Calculations on BaCuAs (P63/mmc) with r²SCAN yield a volume per atom of 25.1 Å^3/atom.

With GGA-PBEsol, we obtain for Fe2SiSe (#63) a volume per atom of 13.1 Å^3/atom.

With DFT-LDA, we obtain for Rh2Ca2SiGeN2 (#99) (1 + 1 superlattice) a volume per atom of 15.4 Å^3/atom.

Calculations on ZnSc3N (#221) with GGA-PBEsol yield a volume per atom of 16.5 Å^3/atom.

As measured, Rh2SrB2 (Fddd) has a volume of 15.02 Å³/atom (diffraction). Calculations on Rh2SrB2 (#70) with GGA-PBEsol yield a volume per atom of 14.9 Å^3/atom.

With SCAN, we obtain for Ca2SiGeO6 (#166) (2 + 2 superlattice) a volume per atom of 9.7 Å^3/atom.

With GGA-PBEsol, we obtain for Co2WMoTi2Nb2 (#28) (2 + 2 superlattice) a volume per atom of 14.6 Å^3/atom.

With GGA-PBEsol, we obtain for Al2IrCo (#123) (1 + 1 superlattice) a volume per atom of 12.4 Å^3/atom.

Calculations on GaIrSi (#13) (2 + 2 superlattice) with GGA-PBEsol yield a volume per atom of 15.3 Å^3/atom.

Calculations on InNb2Ta (#10) (1 + 1 superlattice) with HSE yield a volume per atom of 19.3 Å^3/atom.

Calculations on SnInAu2Ag4 (#156) (1 + 1 superlattice) with DFT-LDA yield a volume per atom of 18.1 Å^3/atom.

With EAM (force field), we obtain for NiPd2Ta (#139) (remark: doubtful: it relaxed to a cell whose proportions differ from the given one's by over 8%) a volume per atom of 14.7 Å^3/atom.